How well do first-principles methods describe EuAu2Si2 (I4/mmm)?

Volume
- calculated, r2SCAN: 19.21 Å³/atom
- calculated, PBE: 19.52 Å³/atom
- experiment: 19.26 Å³/atom (diffraction)